Simulation summary

K3NO3 (I4cm, tetragonal) by r²SCAN => mean atomic volume 19.0 Å^3/atom; vs experiment: volume = 19.74 Å³/atom (diffraction)
La4MgMo2O12 (P-1, triclinic) by r2SCAN+U => ρ 6.17 g cm⁻³, E_compound − E_competing phases 47 meV per atom
Ni2Si2Zn (P-3m1, trigonal) by r²SCAN => net magnetization 0.00 Bohr magnetons per atom
CrMoF6 (R-3) by r2SCAN+U => formation energy per atom -2.92 eV atom⁻¹
HfN (P6_3/mmc, hexagonal) by r²SCAN => G 176 GPa, Young's modulus E 435 GPa; vs experiment: HfN (cubic, Fm-3m): shear modulus = 202 GPa; HfN (fcc, Fm-3m): Young's modulus = 530 GPa
Sc4Ir3 (R-3), (4-3-11) surface by r²SCAN => workfunction 3.12 eV
PtV5 (C2/m, monoclinic), (20-1) facet by r²SCAN => E_surf 2.85 J m-2
S2Sb2Te (C2/m, monoclinic) by rev-vdW-DF2 => ρ 5.20 g cm⁻³, E_compound − E_competing phases 38 meV per atom
SSeTl (C2/c, monoclinic) by r2SCAN+rVV10 => mean atomic volume 27.7 Å^3/atom
Ba3O4P2Se4 (P-1, triclinic) by r²SCAN => bulk modulus B 36 GPa
CScTa (Pmmn, orthorhombic) by r²SCAN => G 86 GPa, Young's modulus E 213 GPa
O39Sr16V12 (P1, triclinic) by r2SCAN+U => bulk modulus B 148 GPa